Relaxed structures from a DFT study of Mn on Zr's site in HfZrO4 (Cmmm)

They can include metastable forms and reference structures, such as a clean host or a free molecule. Learned potentials proposed many of the starting structures, and made any amorphous part.

A periodic cell (Hf24MnO96Zr23, charge +2, atomic moments summing to 1.2 μB), relaxed in r2SCAN with forces of up to 0.13 eV/Å left:
144
Lattice="-13.71 0 0 -6.855 -6.8707 9.7154 -6.855 6.8707 9.7154" pbc="T T T"
Hf -13.69 0.008 0.022
Hf -6.874 0.009 0.021
O -4.786 0.001 0.002
O -11.567 0.021 0.165
O -8.999 0.019 0.167
Zr -3.427 -0.002 1.619
Mn -10.283 0.078 1.622
O -11.568 0.024 3.078
O -8.999 0.02 3.075
O -15.779 -0.003 3.237
Hf -13.691 0.009 3.219
Hf -6.874 0.009 3.218
O -4.786 0.001 3.237
O -13.665 -1.314 4.838
O -6.897 -1.313 4.838
Zr -10.285 -0.02 4.774
O -13.68 1.325 4.843
O -6.89 1.325 4.843
Zr -13.706 -3.428 4.861
Zr -6.857 -3.427 4.861
O -10.284 -2.12 4.853
O -3.43 -2.118 4.86
Zr -3.428 -0.004 4.853
O -10.28 2.086 4.864
O -3.425 2.112 4.853
O -11.619 -0.002 6.43
O -8.946 -0.006 6.431
Hf -17.137 3.443 6.447
Hf -17.137 -3.448 6.469
O -15.054 -3.418 6.469
O -12.362 -3.444 6.481
Hf -10.283 -3.426 6.508
O -8.203 -3.441 6.481
O -5.511 -3.422 6.468
O -15.789 -0.014 6.473
Hf -13.699 0.006 6.468
Hf -6.866 0.007 6.468
O -4.776 -0.01 6.474
O -15.058 3.429 6.474
O -12.365 3.45 6.487
Hf -10.282 3.423 6.486
O -5.506 3.425 6.474
O -8.199 3.454 6.487
O -13.745 -5.546 8.113
O -6.823 -5.546 8.113
O -17.136 -4.786 8.091
O -10.28 -4.759 8.101
Zr -13.712 -3.428 8.101
Zr -6.853 -3.428 8.101
O -17.139 -2.144 8.118
O -10.284 -2.111 8.096
O -13.704 -1.317 8.091
O -6.857 -1.317 8.091
Zr -17.137 -0.047 8.092
Zr -10.283 0.003 8.063
O -13.715 1.331 8.092
O -6.853 1.331 8.092
O -17.136 2.101 8.089
O -10.28 2.11 8.091
Zr -13.714 3.443 8.093
Zr -6.851 3.443 8.093
O -17.139 4.749 8.102
O -10.284 4.753 8.096
O -13.752 5.557 8.117
O -6.809 5.557 8.116
Hf -17.137 3.363 9.646
Hf -17.137 -3.488 9.706
O -19.214 -3.448 9.721
O -15.06 -3.445 9.722
O -12.363 -3.428 9.711
Hf -10.283 -3.435 9.724
O -8.202 -3.424 9.711
O -18.479 0.001 9.719
O -15.795 -0.002 9.719
Hf -13.701 0.005 9.713
O -11.624 0.005 9.704
O -8.94 0.002 9.703
Hf -6.864 0.005 9.714
O -12.366 3.432 9.708
Hf -10.282 3.434 9.717
O -8.198 3.435 9.708
O -19.197 3.468 9.739
O -15.077 3.47 9.739
O -8.923 6.867 9.717
O -20.594 -5.536 11.335
O -13.685 -5.536 11.335
O -17.137 -4.905 11.335
O -10.28 -4.759 11.335
Zr -20.568 -3.425 11.335
Zr -13.707 -3.425 11.335
O -17.139 -2.174 11.335
O -10.284 -2.111 11.335
O -20.564 -1.316 11.335
O -13.707 -1.316 11.335
Zr -17.137 -0.032 11.335
Zr -10.282 0.002 11.335
O -20.566 1.329 11.335
O -13.711 1.329 11.335
O -10.281 2.114 11.335
O -17.136 2.154 11.335
Zr -20.582 3.436 11.335
Zr -13.693 3.436 11.334
O -10.284 4.756 11.335
O -17.139 4.981 11.338
O -20.582 5.548 11.336
O -13.69 5.549 11.335
O -19.214 -3.448 12.948
O -15.06 -3.445 12.948
Hf -10.282 -3.435 12.946
O -19.198 3.468 12.931
O -15.078 3.471 12.931
Hf -17.137 -3.487 12.965
O -21.912 -3.424 12.959
O -12.363 -3.427 12.959
O -22.65 0.001 12.966
Hf -20.574 0.005 12.957
O -18.48 0.002 12.951
O -15.795 -0.002 12.951
Hf -13.701 0.005 12.956
O -11.624 0.005 12.967
O -21.909 3.435 12.962
Hf -17.138 3.365 13.024
O -12.366 3.432 12.962
Hf -10.282 3.434 12.953
Zr -20.562 -3.428 14.569
Zr -13.712 -3.428 14.569
O -17.139 -2.143 14.552
O -10.284 -2.111 14.574
O -20.567 -1.317 14.579
O -13.704 -1.317 14.579
Zr -23.991 0.003 14.607
Zr -17.138 -0.045 14.577
O -20.564 1.331 14.578
O -13.715 1.331 14.578
O -23.99 2.109 14.579
O -17.135 2.101 14.581
O -22.656 -0.007 16.24
Hf -20.576 0.006 16.203
O -18.486 -0.009 16.197
O -15.789 -0.013 16.196
Hf -13.698 0.006 16.202
O -11.619 -0.002 16.24
Zr -17.138 -0.003 17.817
Zr -23.991 -0.021 17.898

A periodic cell (Hf12MnO48Zr11, charge +3), relaxed in HSE06 with forces of up to 0.18 eV/Å left:
72
Lattice="6.855 -6.8707 0 -6.855 -6.8707 0 0 0 -9.7154" pbc="T T T"
O -1.349 -10.302 -9.711
Hf 0.079 -6.845 -9.705
Hf 6.798 -6.845 -9.699
Hf -3.424 -3.506 -9.678
O 1.357 -3.425 -9.707
O -4.619 -6.895 -9.391
O -2.239 -6.899 -9.325
O 0.004 -12.396 -8.096
Zr 0.014 -10.283 -8.1
O 3.429 -8.975 -8.1
O -3.426 -8.818 -8.1
O 0.009 -8.172 -8.104
Mn -3.425 -7.139 -8.099
Zr 3.429 -6.913 -8.1
O -0.001 -5.526 -8.103
O -3.426 -4.789 -8.1
O 3.429 -4.745 -8.1
Zr -0.011 -3.412 -8.099
O -0.006 -1.301 -8.095
O -4.614 -6.899 -6.878
O -2.233 -6.894 -6.811
O -1.354 -10.296 -6.493
O 1.327 -10.268 -6.471
O 2.092 -6.853 -6.476
O 4.76 -6.851 -6.476
Hf 0.062 -6.845 -6.5
Hf 6.778 -6.845 -6.494
Hf -3.427 -3.506 -6.521
O -1.327 -3.4 -6.473
O 1.352 -3.431 -6.488
Hf 3.426 -3.562 -6.409
O 0.073 -12.406 -4.882
Zr -0.001 -10.281 -4.864
O 3.43 -8.998 -4.851
O -3.424 -8.948 -4.918
O -0.109 -8.156 -4.885
O -0.093 -5.54 -4.879
O -3.424 -4.831 -4.89
Zr -0.003 -3.412 -4.864
O 0.09 -1.29 -4.889
Zr -3.356 -6.876 -4.839
Zr 3.424 -6.945 -4.837
O 3.43 -4.776 -4.826
O -4.706 -6.884 -3.264
Hf 0.006 -13.72 -3.248
Hf -3.426 -10.269 -3.242
O -1.343 -10.304 -3.239
O 1.335 -10.271 -3.246
O -2.146 -6.884 -3.218
O 2.078 -6.889 -3.242
O 4.78 -6.889 -3.242
Hf -0.003 -6.849 -3.236
Hf -3.426 -3.437 -3.242
O -1.331 -3.4 -3.239
O 1.346 -3.433 -3.245
O 3.429 -4.776 -1.658
O 0.096 -12.411 -1.605
Zr 0.006 -10.283 -1.621
O 3.428 -8.998 -1.633
O -3.427 -8.949 -1.566
O -0.087 -8.161 -1.595
Zr -3.495 -6.876 -1.64
Zr 3.434 -6.945 -1.647
O -0.07 -5.535 -1.602
O -3.428 -4.831 -1.594
Zr 0.004 -3.411 -1.621
O 0.112 -1.286 -1.599
Hf 3.432 -3.562 -0.075
O 1.33 -10.271 -0.011
O 2.098 -6.851 -0.007
O 4.766 -6.853 -0.008
O -1.324 -3.397 -0.013

A periodic cell (Hf12MnO48Zr11, charge +3), relaxed in HSE06 with forces of up to 0.28 eV/Å left:
72
Lattice="6.855 -6.8707 0 -6.855 -6.8707 0 0 0 -9.7154" pbc="T T T"
O 1.347 -10.319 -9.709
Hf -6.853 -6.871 -9.691
Hf 0.139 -6.865 -9.707
O 2.135 -6.87 -9.712
O 1.345 -3.423 -9.708
O -4.698 -6.887 -9.555
O -2.173 -6.867 -9.535
Mn -3.492 -6.896 -8.166
O -0.018 -12.418 -8.079
Zr -0.003 -10.307 -8.099
O 3.442 -9.017 -8.107
O -3.408 -8.773 -8.083
O -0.005 -8.188 -8.104
Zr 3.484 -6.88 -8.118
O -0.004 -5.548 -8.102
O -3.41 -4.963 -8.083
O 3.442 -4.724 -8.108
Zr -0.004 -3.429 -8.099
O -0.018 -1.32 -8.073
O -4.71 -6.867 -6.705
O -2.175 -6.879 -6.718
O -1.336 -10.303 -6.481
O 1.344 -10.301 -6.485
Hf 0.13 -6.867 -6.498
O 2.117 -6.871 -6.501
O 4.727 -6.87 -6.459
Hf 6.721 -6.864 -6.478
Hf -3.423 -3.455 -6.483
O -1.337 -3.438 -6.48
O 1.343 -3.439 -6.487
Hf 3.432 -3.439 -6.475
O 0.04 -12.422 -4.878
Zr 0.008 -10.302 -4.867
O 3.426 -8.998 -4.872
O -3.415 -8.918 -4.905
O -0.083 -8.175 -4.885
O -0.078 -5.563 -4.882
O -3.413 -4.826 -4.904
O 3.426 -4.75 -4.872
Zr 0.005 -3.434 -4.867
O 0.046 -1.313 -4.882
Zr 3.381 -6.882 -4.835
Zr -3.359 -6.874 -4.736
O -4.758 -6.872 -3.286
O 4.753 -6.873 -3.254
O -1.329 -10.319 -3.241
O 1.346 -10.293 -3.247
O -2.144 -6.872 -3.17
Hf -0.02 -6.87 -3.225
O 2.077 -6.875 -3.225
Hf 6.817 -6.869 -3.246
Hf -3.419 -3.429 -3.24
O -1.33 -3.42 -3.242
O 1.346 -3.445 -3.247
Hf 3.437 -3.448 -3.241
O 0.085 -12.43 -1.612
Zr 0.01 -10.306 -1.617
O 3.431 -9.002 -1.612
O -3.412 -8.932 -1.611
O -0.033 -8.182 -1.591
Zr -3.61 -6.876 -1.625
Zr 3.455 -6.883 -1.629
O -0.028 -5.554 -1.596
O -3.415 -4.814 -1.609
O 3.429 -4.746 -1.614
Zr 0.008 -3.43 -1.617
O 0.083 -1.31 -1.613
Hf -3.422 -10.293 -0.015
O -1.333 -10.3 -0.004
O 4.783 -6.872 -0.011
Hf -3.422 -3.471 -0.007
O -1.335 -3.443 -0.004

A periodic cell (Hf12MnO48Zr11, charge +2, net moment 1 μB), relaxed in HSE06 with forces of up to 0.12 eV/Å left:
72
Lattice="6.855 -6.8707 0 -6.855 -6.8707 0 0 0 -9.7154" pbc="T T T"
O -1.356 -10.278 -9.703
O 1.356 -10.338 -9.702
Hf -6.837 -6.871 -9.696
Hf -0.021 -6.871 -9.697
O -1.356 -3.467 -9.702
O 1.355 -3.407 -9.703
O -4.689 -6.872 -9.545
O -2.168 -6.872 -9.547
O -0.026 -12.406 -8.098
Zr -0.002 -10.307 -8.098
O 3.427 -9.019 -8.098
O -3.429 -8.781 -8.098
O 0.024 -8.208 -8.098
Mn -3.43 -6.878 -8.096
Zr 3.426 -6.874 -8.098
O 0.025 -5.535 -8.098
O -3.428 -4.951 -8.098
O 3.427 -4.72 -8.098
Zr 0.001 -3.436 -8.098
O -0.025 -1.338 -8.098
O -4.687 -6.872 -6.652
O -2.168 -6.872 -6.649
O -1.356 -10.277 -6.493
O 1.355 -10.338 -6.494
Hf -6.837 -6.871 -6.5
Hf -0.02 -6.871 -6.5
O 2.093 -6.871 -6.477
O 4.762 -6.87 -6.478
O -1.357 -3.467 -6.494
O 1.355 -3.407 -6.493
Hf 3.427 -10.215 -6.397
Hf 3.427 -3.533 -6.397
O 0.041 -12.415 -4.875
Zr 0.001 -10.305 -4.858
O -3.429 -8.969 -4.882
O -0.04 -8.199 -4.875
Zr -3.424 -6.873 -4.906
O -0.041 -5.545 -4.874
O -3.428 -4.775 -4.88
Zr 0 -3.436 -4.858
O 0.04 -1.328 -4.876
O 3.427 -8.985 -4.833
Zr 3.428 -6.874 -4.849
O 3.427 -4.759 -4.831
O -1.333 -10.313 -3.241
O 1.333 -10.3 -3.24
Hf -3.428 -10.229 -3.24
Hf -6.836 -6.872 -3.241
O -4.736 -6.873 -3.24
O -2.12 -6.873 -3.241
Hf -0.018 -6.872 -3.24
O 2.088 -6.873 -3.241
O 4.767 -6.873 -3.24
Hf -3.428 -3.513 -3.241
O -1.334 -3.429 -3.241
O 1.332 -3.442 -3.24
O 0.04 -12.416 -1.606
Zr -0.001 -10.307 -1.623
O -3.428 -8.969 -1.599
O 3.427 -8.985 -1.648
O -0.041 -8.199 -1.605
Zr -3.429 -6.873 -1.571
Zr 3.427 -6.874 -1.631
O -0.041 -5.545 -1.607
O -3.428 -4.774 -1.6
O 3.427 -4.759 -1.65
Zr -0.002 -3.434 -1.623
O 0.039 -1.328 -1.605
Hf 3.427 -10.215 -0.082
Hf 3.427 -3.533 -0.083
O 2.093 -6.871 -0.003
O 4.761 -6.871 -0.003

A periodic cell (Hf12MnO48Zr11, net moment 3 μB), relaxed in HSE06 with forces of up to 0.16 eV/Å left:
72
Lattice="6.855 -6.8707 0 -6.855 -6.8707 0 0 0 -9.7154" pbc="T T T"
Hf -3.426 -10.251 -9.711
Hf -6.817 -6.872 -9.701
Hf -0.037 -6.872 -9.7
O 2.083 -6.871 -9.712
O 4.774 -6.871 -9.713
Hf -3.426 -3.5 -9.706
O -4.697 -6.877 -9.58
O -2.155 -6.877 -9.578
O -0.014 -12.409 -8.1
Zr 0.002 -10.307 -8.1
O 3.429 -9.022 -8.1
O -3.426 -8.847 -8.1
O 0.02 -8.206 -8.1
Mn -3.427 -6.887 -8.1
Zr 3.428 -6.875 -8.1
O 0.017 -5.538 -8.099
O -3.426 -4.885 -8.1
O 3.429 -4.717 -8.1
Zr 0.001 -3.437 -8.1
O -0.017 -1.335 -8.1
O -4.695 -6.877 -6.624
O -2.154 -6.877 -6.619
Hf -3.426 -10.251 -6.488
O -1.332 -10.293 -6.479
O 1.335 -10.318 -6.479
Hf -6.815 -6.872 -6.5
Hf -0.035 -6.872 -6.5
O 2.084 -6.871 -6.487
O 4.776 -6.871 -6.487
Hf -3.426 -3.5 -6.494
O -1.332 -3.448 -6.479
O 1.335 -3.423 -6.48
O 0.046 -12.418 -4.872
Zr 0.003 -10.306 -4.864
O 3.429 -8.99 -4.881
O -0.038 -8.196 -4.871
Zr -3.425 -6.873 -4.907
Zr 3.43 -6.875 -4.872
O -0.04 -5.547 -4.872
O 3.429 -4.752 -4.885
Zr 0.002 -3.436 -4.864
O 0.043 -1.325 -4.87
O -3.428 -8.965 -4.846
O -3.428 -4.78 -4.849
O -1.331 -10.334 -3.243
O 1.334 -10.282 -3.241
Hf 3.429 -10.285 -3.242
Hf -6.831 -6.87 -3.242
O -4.743 -6.872 -3.24
O -2.108 -6.872 -3.245
Hf -0.02 -6.87 -3.242
O 2.09 -6.869 -3.242
O 4.769 -6.869 -3.242
O 1.334 -3.463 -3.241
Hf 3.429 -3.459 -3.242
O -1.331 -3.411 -3.243
O 0.044 -12.417 -1.612
Zr 0.001 -10.306 -1.619
O -3.425 -8.965 -1.637
O 3.429 -8.99 -1.603
O -0.04 -8.195 -1.614
Zr -3.426 -6.873 -1.575
Zr 3.429 -6.875 -1.612
O -0.042 -5.547 -1.612
O -3.425 -4.78 -1.635
O 3.429 -4.752 -1.599
Zr 0 -3.436 -1.619
O 0.042 -1.325 -1.613
O -1.332 -10.294 -0.004
O 1.335 -10.319 -0.005
O -1.332 -3.448 -0.005
O 1.335 -3.422 -0.004

A periodic cell (Hf12MnO48Zr11, charge -1, net moment 4 μB), relaxed in HSE06:
72
Lattice="6.855 -6.8707 0 -6.855 -6.8707 0 0 0 -9.7154" pbc="T T T"
Hf -3.426 -10.277 -9.693
Hf -6.809 -6.872 -9.705
Hf -0.044 -6.872 -9.703
Hf -3.426 -3.467 -9.694
O -4.724 -6.872 -9.631
O -2.132 -6.873 -9.624
O -0.009 -12.407 -8.1
Zr 0.002 -10.308 -8.099
O -3.426 -9.035 -8.1
O 3.429 -8.964 -8.1
O 0.013 -8.208 -8.099
Mn -3.426 -6.873 -8.099
Zr 3.429 -6.872 -8.099
O 0.012 -5.536 -8.099
O 3.429 -4.78 -8.1
O -3.426 -4.708 -8.1
Zr 0.002 -3.436 -8.099
O -0.01 -1.337 -8.1
O -4.72 -6.872 -6.575
O -2.127 -6.872 -6.568
Hf -3.426 -10.277 -6.505
O -1.326 -10.317 -6.476
O 1.33 -10.297 -6.476
Hf -6.808 -6.872 -6.496
Hf -0.043 -6.872 -6.494
O 2.081 -6.872 -6.478
O 4.778 -6.872 -6.478
Hf -3.426 -3.467 -6.505
O -1.326 -3.427 -6.476
O 1.329 -3.447 -6.476
O 0.036 -12.416 -4.868
Zr 0.002 -10.308 -4.865
O -3.427 -8.976 -4.86
O 3.43 -8.974 -4.854
O -0.03 -8.2 -4.866
Zr -3.425 -6.873 -4.923
Zr 3.43 -6.872 -4.868
O -0.03 -5.544 -4.866
O -3.427 -4.768 -4.86
O 3.429 -4.77 -4.854
Zr 0.002 -3.436 -4.864
O 0.036 -1.328 -4.868
O -1.329 -10.32 -3.243
O 1.333 -10.295 -3.242
Hf 3.429 -10.294 -3.242
Hf -6.827 -6.872 -3.243
O -4.75 -6.872 -3.241
O -2.102 -6.872 -3.243
Hf -0.024 -6.872 -3.242
O 2.083 -6.872 -3.242
O 4.776 -6.872 -3.242
Hf 3.429 -3.45 -3.242
O -1.329 -3.424 -3.242
O 1.333 -3.449 -3.242
O 0.034 -12.415 -1.617
Zr 0.001 -10.307 -1.62
O -3.425 -8.976 -1.624
O 3.428 -8.974 -1.63
O -0.033 -8.199 -1.616
Zr -3.427 -6.872 -1.562
Zr 3.429 -6.872 -1.617
O -0.033 -5.545 -1.616
O -3.425 -4.768 -1.624
O 3.429 -4.77 -1.63
Zr 0.001 -3.436 -1.62
O 0.033 -1.329 -1.618
O -1.326 -10.317 -0.008
O 1.329 -10.298 -0.008
O 2.08 -6.872 -0.006
O 4.777 -6.872 -0.006
O -1.326 -3.427 -0.008
O 1.329 -3.446 -0.008

A periodic cell (Hf12MnO48Zr11, charge -2, net moment 5 μB), relaxed in HSE06 with forces of up to 0.19 eV/Å left:
72
Lattice="6.855 -6.8707 0 -6.855 -6.8707 0 0 0 -9.7154" pbc="T T T"
Hf -3.426 -10.263 -9.695
Hf -3.426 -3.481 -9.695
O -0.012 -12.407 -8.1
Zr 0.001 -10.307 -8.099
O -3.426 -9.027 -8.1
O 3.429 -8.973 -8.1
O 0.015 -8.208 -8.1
Mn -3.426 -6.872 -8.1
Zr 3.429 -6.872 -8.1
O 0.015 -5.536 -8.1
O 3.429 -4.771 -8.1
O -3.426 -4.717 -8.1
Zr 0.002 -3.436 -8.099
O -0.012 -1.337 -8.1
Hf -3.426 -10.263 -6.504
O -1.326 -10.303 -6.478
O 1.329 -10.312 -6.477
Hf -6.81 -6.872 -6.48
Hf -0.043 -6.872 -6.48
O 2.096 -6.872 -6.481
O 4.762 -6.872 -6.481
Hf -3.426 -3.481 -6.504
O -1.326 -3.441 -6.478
O 1.329 -3.432 -6.477
O -4.815 -6.872 -6.386
O -2.038 -6.872 -6.387
O -0.032 -12.403 -4.852
Zr 0.001 -10.308 -4.861
O 3.43 -8.975 -4.862
O 0.034 -8.212 -4.851
Zr -3.426 -6.872 -4.911
Zr 3.429 -6.872 -4.873
O 0.034 -5.532 -4.851
O 3.429 -4.769 -4.862
Zr 0.001 -3.436 -4.862
O -0.032 -1.341 -4.852
O -3.425 -8.993 -4.849
O -3.425 -4.751 -4.849
O -1.33 -10.299 -3.242
O 1.334 -10.316 -3.243
Hf 3.429 -10.29 -3.242
Hf -6.835 -6.872 -3.243
O -4.776 -6.872 -3.243
O -2.076 -6.872 -3.241
Hf -0.016 -6.872 -3.242
O 2.097 -6.872 -3.243
O 4.761 -6.872 -3.241
Hf 3.429 -3.454 -3.242
O -1.33 -3.445 -3.241
O 1.333 -3.428 -3.243
O -0.031 -12.404 -1.632
Zr 0.002 -10.308 -1.623
O -3.426 -8.993 -1.635
O 3.428 -8.976 -1.622
O 0.035 -8.212 -1.633
Zr -3.426 -6.872 -1.574
Zr 3.429 -6.872 -1.611
O 0.035 -5.532 -1.633
O -3.426 -4.751 -1.635
O 3.428 -4.768 -1.622
Zr 0.002 -3.436 -1.622
O -0.031 -1.34 -1.633
O -4.814 -6.872 -0.096
O -2.037 -6.872 -0.098
O -1.326 -10.303 -0.007
O 1.329 -10.312 -0.006
Hf -6.809 -6.872 -0.003
Hf -0.042 -6.872 -0.004
O 2.096 -6.872 -0.003
O 4.762 -6.872 -0.004
O -1.326 -3.441 -0.007
O 1.329 -3.433 -0.006

A periodic cell (Hf12MnO48Zr11, charge -3), relaxed in HSE06 with forces of up to 0.13 eV/Å left:
72
Lattice="6.855 -6.8707 0 -6.855 -6.8707 0 0 0 -9.7154" pbc="T T T"
Hf -3.431 -10.241 -9.694
Hf -6.781 -6.872 -9.712
Hf -0.082 -6.872 -9.712
Hf -3.431 -3.504 -9.694
O -0.063 -12.398 -8.112
Zr -0.003 -10.307 -8.108
O -3.433 -9.007 -8.112
O 3.422 -8.983 -8.111
O 0.054 -8.217 -8.113
Zr 3.423 -6.872 -8.129
O 0.054 -5.527 -8.112
O 3.422 -4.76 -8.11
O -3.433 -4.736 -8.111
Zr -0.003 -3.437 -8.108
O -0.063 -1.346 -8.113
Mn -3.434 -6.872 -7.851
O -1.33 -10.289 -6.486
O 1.321 -10.326 -6.484
Hf -3.433 -10.23 -6.521
O -4.928 -6.872 -6.463
O -1.938 -6.872 -6.468
Hf 0.017 -6.872 -6.483
O 2.12 -6.872 -6.49
O 4.725 -6.872 -6.491
Hf 6.828 -6.872 -6.484
Hf -3.433 -3.513 -6.521
O -1.33 -3.455 -6.486
O 1.32 -3.418 -6.484
Zr -3.431 -6.872 -5.11
O -0.058 -12.399 -4.855
Zr -0.007 -10.308 -4.868
O -3.43 -8.985 -4.867
O 3.424 -8.982 -4.868
O 0.045 -8.216 -4.855
Zr 3.423 -6.872 -4.86
O 0.045 -5.528 -4.855
O -3.43 -4.759 -4.867
O 3.424 -4.762 -4.869
Zr -0.007 -3.436 -4.868
O -0.058 -1.345 -4.855
O 1.327 -10.324 -3.251
Hf 3.422 -10.296 -3.253
O -4.785 -6.872 -3.256
O -2.079 -6.872 -3.256
O 1.327 -3.42 -3.251
Hf 3.422 -3.448 -3.253
O -1.337 -10.29 -3.249
Hf -6.797 -6.872 -3.244
Hf -0.067 -6.872 -3.243
O 2.087 -6.872 -3.248
O 4.759 -6.872 -3.247
O -1.337 -3.454 -3.249
O -0.025 -12.401 -1.633
Zr -0.004 -10.307 -1.63
O -3.433 -8.988 -1.643
O 3.422 -8.985 -1.637
O 0.02 -8.214 -1.633
Zr -3.433 -6.872 -1.562
Zr 3.423 -6.872 -1.628
O 0.019 -5.53 -1.633
O -3.433 -4.756 -1.642
O 3.422 -4.76 -1.637
Zr -0.004 -3.437 -1.63
O -0.025 -1.343 -1.633
O -4.804 -6.872 -0.053
O -2.058 -6.872 -0.06
O -1.33 -10.289 -0.016
O 1.322 -10.325 -0.016
O 2.092 -6.872 -0.019
O 4.754 -6.872 -0.019
O -1.33 -3.455 -0.016
O 1.321 -3.419 -0.016

A periodic cell (Hf12MnO48Zr11, charge +3, net moment 2 μB), relaxed in HSE06 with forces of up to 0.36 eV/Å left:
72
Lattice="6.855 -6.8707 0 -6.855 -6.8707 0 0 0 -9.7154" pbc="T T T"
O -1.353 -10.288 -9.704
O 1.359 -10.336 -9.704
Hf -6.846 -6.868 -9.686
Hf 0.016 -6.867 -9.709
O 4.766 -6.868 -9.698
O -1.346 -3.447 -9.704
O 1.363 -3.401 -9.708
O -4.668 -6.864 -9.529
O -2.165 -6.863 -9.529
Mn -3.367 -6.916 -8.158
O -0.005 -12.409 -8.076
Zr 0.007 -10.298 -8.1
O 3.416 -9.014 -8.104
O -3.414 -8.768 -8.102
O 0.027 -8.2 -8.103
Zr 3.363 -6.883 -8.117
O 0.041 -5.537 -8.105
O -3.432 -4.957 -8.104
O 3.415 -4.727 -8.103
Zr 0.009 -3.441 -8.102
O 0 -1.329 -8.077
O -4.7 -6.883 -6.707
O -2.18 -6.852 -6.682
O -1.361 -10.281 -6.5
O 1.353 -10.326 -6.492
Hf -0.016 -6.866 -6.501
O 2.075 -6.868 -6.468
O 4.702 -6.868 -6.482
Hf 6.7 -6.867 -6.486
O -1.355 -3.458 -6.502
O 1.36 -3.409 -6.49
Hf 3.427 -10.222 -6.415
Hf 3.427 -3.558 -6.399
O 0.038 -12.417 -4.888
Zr -0.003 -10.299 -4.861
O -3.436 -8.952 -4.906
O -0.063 -8.189 -4.872
O -0.065 -5.549 -4.87
O -3.44 -4.798 -4.896
Zr -0.005 -3.439 -4.861
O 0.037 -1.321 -4.888
O 3.424 -8.99 -4.848
Zr -3.275 -6.872 -4.805
Zr 3.388 -6.885 -4.825
O 3.425 -4.767 -4.832
O -4.699 -6.875 -3.258
O 4.787 -6.877 -3.259
O -1.337 -10.31 -3.243
O 1.333 -10.303 -3.246
Hf -3.43 -10.234 -3.245
Hf -6.814 -6.868 -3.245
O -2.1 -6.876 -3.192
Hf 0.019 -6.87 -3.227
O 2.095 -6.877 -3.221
Hf -3.43 -3.499 -3.245
O -1.337 -3.428 -3.245
O 1.335 -3.436 -3.247
O 3.438 -4.766 -1.661
O 0.059 -12.421 -1.602
Zr 0.002 -10.306 -1.625
O -3.427 -8.968 -1.597
O 3.438 -8.989 -1.646
O -0.034 -8.198 -1.603
Zr -3.478 -6.871 -1.561
Zr 3.486 -6.883 -1.64
O -0.036 -5.54 -1.605
O -3.425 -4.782 -1.606
Zr 0 -3.431 -1.626
O 0.056 -1.316 -1.602
Hf 3.436 -10.229 -0.08
Hf 3.432 -3.551 -0.094
O 2.102 -6.869 -0.034

A periodic cell (Hf12MnO48Zr11, charge -3, net moment 4 μB), relaxed in HSE06 with forces of up to 0.16 eV/Å left:
72
Lattice="6.855 -6.8707 0 -6.855 -6.8707 0 0 0 -9.7154" pbc="T T T"
Hf -3.426 -10.263 -9.695
Hf -3.426 -3.481 -9.695
O -0.01 -12.414 -8.1
Zr 0.001 -10.307 -8.099
O -3.426 -9.027 -8.1
O 3.429 -8.971 -8.1
O 0.013 -8.201 -8.1
Mn -3.426 -6.873 -8.099
Zr 3.429 -6.872 -8.099
O 0.012 -5.543 -8.099
O 3.429 -4.773 -8.1
O -3.425 -4.718 -8.1
Zr 0.002 -3.436 -8.1
O -0.01 -1.33 -8.1
Hf -3.426 -10.263 -6.503
O -1.333 -10.302 -6.478
O 1.336 -10.311 -6.476
Hf -6.811 -6.872 -6.481
Hf -0.042 -6.872 -6.479
O 2.102 -6.872 -6.481
O 4.757 -6.872 -6.48
Hf -3.426 -3.481 -6.504
O -1.332 -3.441 -6.478
O 1.336 -3.434 -6.476
O -4.808 -6.872 -6.39
O -2.044 -6.872 -6.384
O -0.029 -12.41 -4.852
Zr 0.002 -10.308 -4.861
O 3.429 -8.974 -4.862
O 0.036 -8.205 -4.851
Zr -3.43 -6.872 -4.91
Zr 3.428 -6.872 -4.873
O 0.035 -5.539 -4.851
O 3.43 -4.771 -4.862
Zr 0.002 -3.436 -4.861
O -0.029 -1.334 -4.852
O -3.428 -8.993 -4.848
O -3.428 -4.751 -4.849
O -1.337 -10.301 -3.244
O 1.341 -10.314 -3.241
Hf 3.429 -10.29 -3.242
Hf -6.836 -6.872 -3.242
O -4.77 -6.872 -3.24
O -2.081 -6.872 -3.244
Hf -0.016 -6.872 -3.242
O 2.105 -6.872 -3.242
O 4.754 -6.872 -3.242
Hf 3.429 -3.454 -3.242
O -1.337 -3.443 -3.243
O 1.34 -3.431 -3.241
O -0.032 -12.41 -1.633
Zr 0.001 -10.307 -1.623
O -3.424 -8.993 -1.635
O 3.428 -8.974 -1.622
O 0.033 -8.205 -1.632
Zr -3.423 -6.872 -1.574
Zr 3.43 -6.872 -1.611
O 0.032 -5.539 -1.632
O -3.424 -4.751 -1.635
O 3.429 -4.77 -1.622
Zr 0.002 -3.436 -1.623
O -0.032 -1.334 -1.633
O -4.808 -6.872 -0.1
O -2.044 -6.872 -0.094
O -1.332 -10.304 -0.008
O 1.335 -10.312 -0.006
Hf -6.81 -6.872 -0.005
Hf -0.04 -6.872 -0.003
O 2.102 -6.872 -0.003
O 4.756 -6.872 -0.003
O -1.333 -3.44 -0.008
O 1.335 -3.432 -0.006
